First-principles data

Calculations on a sheet of C (R-3m) (3 layers) with DFT (PBE) yield a work function of 4.48 eV. Measurements on C (P63/mmc) find a work function of 4.8 eV (film, 7 layers, Kelvin probe force microscopy in ultra-high vacuum).
Calculations on a (110) thin film of CoFe (thickness ≈ 10 Å, Al substituted for the outermost Fe) with r2SCAN meta-GGA yield a work function of 4.72 eV.
Calculations on monoclinic WMoSi4 (1 0 0) (No. 12) (11.7 Å slab) with DFT (PBEsol) yield a work function of 4.51 eV.
Calculations on tetragonal CsMoFeP2 (1 0 0) (No. 119) (5.9 Å slab) with DFT (PBE) yield a work function of 3.25 eV.
With DFT (PBE), we obtain for the (001) surface of HfVGe (I4/mmm) (7.2 Å film) a work function of 3.20 eV.
Calculations on cubic Li2AgAl (1 1 0) (No. 216) (4.4 Å slab) with DFT (PBE) yield a work function of 3.33 eV.
Calculations on tetragonal Sc2Ni2Sn (1 0 0) (No. 127) (7.0 Å slab) with r2SCAN meta-GGA yield a work function of 3.44 eV.
With revPBE, we obtain for a 2D sheet of trigonal HfTe2 (No. 164) (N = 5 layers) a work function of 4.63 eV.